First-principles data

We ran r2SCAN meta-GGA on Pt1 S1 Si1 (space group P2₁3) and found that its calculated energy band gap is 1.5 eV.
We ran DFT-LDA on a two-dimensional crystal of Cl4 Pd1 Pt1 (space group Pc) (1 ML) and found that its calculated energy band gap is 1.1 eV.
When Cd1 Mg2 O3 (space group P3̄m1) is calculated with r2SCAN meta-GGA, the calculated energy band gap is 2.7 eV.
We ran r2SCAN meta-GGA on the (100) surface of BaSi (barium monosilicide) (space group Cmcm) (4.9 Å thick layer) and found that its calculated energy band gap is 0.0 eV.
We ran DFT (PBEsol) on Pd4Se3S5 (space group R3) and found that its calculated energy band gap is 0.0 eV.
Measurements on Pd (Fm-3m) find a band gap of 0 eV (a metal, no gap). When Pd (palladium) (space group Fm3̄m) is calculated with DFT (PBEsol), the calculated energy band gap is 0.0 eV.
We ran r²SCAN+D4 on B2 Cl1 La1 O4 (space group P1̄) and found that its calculated energy band gap is 5.1 eV.
As measured, GaTaO4 (P2/c) has a band gap of 4.61 eV (powder, diffuse reflectance). We ran HSE06@PBE on GaTaO₄ (gallium orthotantalate) (space group I4₁/amd) and found that its calculated energy band gap is 5.7 eV.
When HfZrTi2O8 (space group C222) is calculated with DFT (PBE), the calculated energy band gap is 2.2 eV.
We ran DFT (PBE) on ordered W₀.₅Mo₀.₅ (110) (space group P4/mmm) (6.7 Å thick layer) and found that its calculated energy band gap is 0.0 eV.
When Ir1 Pt2 (001) (space group Immm) (16.7 Å thick layer) is calculated with DFT (PBE), the calculated energy band gap is 0.0 eV.
We ran DFT (PBEsol) on Ge2 Hf3 O16 Si2 Sn1 (space group C2) and found that its calculated energy band gap is 3.1 eV.
When TiSiO₄ (titanium orthosilicate) (space group C2) is calculated with DFT (PBE), the calculated energy band gap is 3.9 eV.
We ran DFT (PBE) on the (100) surface of Pt3Ni4 (space group C2/m) (10.7 Å film) and found that its calculated energy band gap is 0.0 eV.
We ran BLYP on Pb4 S2 Sn1 Te3 (112̄0) (space group R3̄m) (4.4 Å thick layer) and found that its calculated energy band gap is 1.3 eV.
We ran HSE06@PBE on anticotunnite disodium sulfide and found that its calculated energy band gap is 3.2 eV.